Computed values

Within HSE06, ordered GeSe₀.₇₅S₀.₂₅ (P-1, No. 2) is found to have a computed least direct gap of 1.45 eV and a computed band gap with spin-orbit coupling of 1.44 eV. Experiment gives GeSe0.75S0.25 (alloy, Pnma) a band gap of 1.27 eV (nanostructure, diffuse reflectance).
Within HSE06, PbAsO₂F (Cmcm, No. 63) is found to have a computed least direct gap of 3.23 eV, a computed band gap with spin-orbit coupling of 2.96 eV and a computed least direct gap with spin-orbit coupling of 2.96 eV.
36H-SiC (P3m1) was studied in HSE06, where its computed least direct gap equals 3.93 eV and its computed band gap with spin-orbit coupling equals 2.71 eV. Experiment gives SiC (4H, P63mc) a band gap of 3.26 eV (300 K). Experiment gives SiC (cubic, F-43m) a smallest direct gap of 6.0 eV (300 K).
ThSbNSe₂ (P4/nmm, No. 129) was studied in HSE06, where its computed least direct gap equals 0.14 eV and its computed band gap with spin-orbit coupling equals 0.00 eV.
Within HSE06, C₉H₁₇CoN₆ (P-1, No. 2) is found to have a computed least direct gap of 5.80 eV and a computed band gap with spin-orbit coupling of 5.72 eV.
Ag₂CdF₄ (Cmmm, No. 65) was studied in r²SCAN, where its computed least direct gap equals 0.92 eV.
SrZr₂F₁₀ (C2/c, No. 15) was studied in HSE06, where its computed least direct gap equals 8.22 eV and its computed band gap with spin-orbit coupling equals 8.22 eV.
Cs₂AmF₈ (I4/mmm, No. 139) was studied in r²SCAN, where its computed least direct gap equals 1.36 eV and its computed band gap with spin-orbit coupling equals 1.36 eV.